First-principles data

## double perovskite OsYBa2O6
r2SCAN+rVV10 results
volume per atom: 14.5 Å³/atom

## tetragonal CrNaRb2F5 (P4/mmm, no. 123)
HSE06 results
volume per atom: 17.8 Å³/atom

## tetragonal TlTe (I4/mcm, no. 140)
r²SCAN results
volume per atom: 34.4 Å³/atom
experimental value: TlTe (P42/nmc): volume 31.97 Å³/atom (diffraction)

## Zr6FeZn2 (P-62m)
PBE results
volume per atom: 19.8 Å³/atom

## orthorhombic In2AuBa (Cmcm, no. 63)
PBE results
volume per atom: 29.4 Å³/atom

## monoclinic CsMoO8P2 (P2_1/c, no. 14)
r2SCAN+U results
volume per atom: 15.4 Å³/atom
experimental value: volume 15.10 Å³/atom (diffraction)

## monoclinic NiCuNa2Cl6 (P2_1/c, no. 14)
r2SCAN+rVV10 results
volume per atom: 19.6 Å³/atom

## MnBr2 (C2/m)
r2SCAN+U results
volume per atom: 27.7 Å³/atom